Computed values

thallium telluride Tl2Te (No. 15)
functional: HSE06+D3
a: 15.430 Å
cell length b: 8.831 Å
cell parameter along the c axis: 30.713 Å
β angle: 100.66 deg

Bi6Cu3S10I (No. 62)
functional: LDA
V/N: 22 Å³/atom
expt.: volume = 23.98 Å³/atom (296 K, diffraction)

CrOCl (No. 59)
functional: BLYP
remark: it relaxed far from the starting structure; in its own antiferromagnetic order
magnetic moment: 0.0 μ_B/atom

CsCl-type CsBr
functional: PBEsol
calculated Eg: 4.4 eV
expt.: band gap = 7.5 eV (mean value)

SbSeI (No. 62)
functional: r²SCAN+rVV10
highest Γ-point phonon frequency including LO-TO splitting: 223 cm⁻¹

cobalt boride Co2B (No. 140)
functional: PBE
Co spin moment: 1.08 μ_B
expt.: ordered moment = 0.76 μB (tetragonal I4/mcm, for Co, magnetization)

elpasolite Cs2AgBiCl6
functional: r2SCAN
V/N: 32 Å³/atom
expt.: volume = 31.43 Å³/atom (293 K, diffraction)

Y3Sc2Al3O12 garnet, based on the r2SCAN crystal structure
functional: PBE0
calculated Eg: 6.9 eV
expt.: band gap = 6.0 eV (garnet, 298 K)

Pb3Bi(PO4)3 (Cc)
functional: B3LYP
calculated direct gap Eg^dir: 5.43 eV

ErSi2 (P6/mmm)
functional: r²SCANh
V/N: 18 Å³/atom

RbSb (P212121)
functional: r²SCAN+D3
a: 7.189 Å
cell length b: 7.294 Å
cell parameter along the c axis: 12.775 Å
expt.: a = 7.197, b = 7.315, c = 12.815 Å (diffraction, on the paper's own axes)

europium boride EuB6 (No. 221)
functional: PBE
a: 4.154 Å
expt.: a = 4.178 Å (CaB6 type, varies with boron content)